| Formula | Symmetry | Case | observed | Method | Remark | Result |
|---|---|---|---|---|---|---|
| Ag₁₆Be₇NiGe₈S₃₂ | C2 | - | - | r²SCANh | - | ρ_calc 4.51 g/cm³; energy above the convex hull of competing phases -3 meV per atom |
| Hf₂Te | C2/m | - | - | r²SCAN | - | shear modulus G 42 GPa; Young's modulus E 109 GPa |
| Fe₂Co₄GaSi | R-3m | (01-15) slab | - | r²SCAN | - | specific surface energy 2.61 J m-2 |
| In₃AlP₄ | P-4m2 | - | In3AlP4 (alloy, P63mc): band gap 2.05 eV (nanostructure, 300 K, cathodoluminescence) | r²SCAN | - | calculated band gap 1.56 eV |
| Ag16Ta15ReO48 | R-3 | - | - | r²SCAN | - | enthalpy of formation -2.16 eV per atom |
| Gd₂Tl | P6₃/mmc | - | - | r²SCAN | - | shear modulus G 27 GPa; Young's modulus E 69 GPa |
| cubic Laves phase MgCu₂ | - | (111) slab | - | r²SCAN | on the Mg side of (111), O next to Mg, H to Cu | H₂O dissociation barrier relative to the adsorbed molecule at the r2SCAN level 0.57 eV; DFT-r2SCAN transition-state energy for bond cleavage in H₂O -0.192 eV |
| Ra₄CaHf₅O₁₅ | R-3m | - | - | r²SCAN | - | ρ_calc 9.36 g/cm³; energy above the convex hull of competing phases 42 meV per atom; atomisation energy per atom 6.84 eV per atom |
| GaTaO4 | Pnc2 | - | - | r²SCAN | - | enthalpy of formation -2.66 eV per atom |
| CsYMo₂O₈ | P2/c | - | - | r²SCAN | - | enthalpy of formation -2.65 eV per atom |
| In₃GaSb₄ | P-43m | - | - | r²SCAN+rVV10 | - | total magnetic moment per atom 0.00 Bohr magnetons per atom |
| Cu₂SnSeS₂ | Imm2 | - | - | GGA-PBEsol | - | ρ_calc 5.25 g/cm³; energy above the convex hull of competing phases 24 meV per atom; DOS at the Fermi level 0.02 per eV per atom |